First-principles data

- PdRu7 [Im-3m]: r2SCAN volume 14 Å³/atom
- Sc2CF2 [P-3m1]: PET-MAD-S 1.6 (machine-learned potential) volume 13 Å³/atom
- MgS2 [Pa-3], +1% biaxial strain in the (001) plane: PBEsol volume 19 Å³/atom
- Cs3Fr3H2Cl4 [C2/m]: PET-MAD-S 1.6 (machine-learned potential) bulk modulus 10 GPa
- silver aluminium selenide [P42/m]: LDA (VWN) (remark: doubtful: it includes the strain energy of another functional's geometry) energy relative to the I-42d structure 109.9 meV/atom
- ordered Li3As0.5Sb0.5 [P-6m2]: TM volume 17 Å³/atom
- strontia [P63/mmc], initial space group P63/mmc: RPA@r2SCAN energy of formation -2.9 eV/atom; vs experiment: SrO (Fm-3m): formation enthalpy = -592 kJ/mol (298 K, Kubaschewski thermochemical tables)
- LuAl2Ga2N5 [R3m]: r2SCAN (remark: without LO-TO splitting) top optical phonon 793 cm-1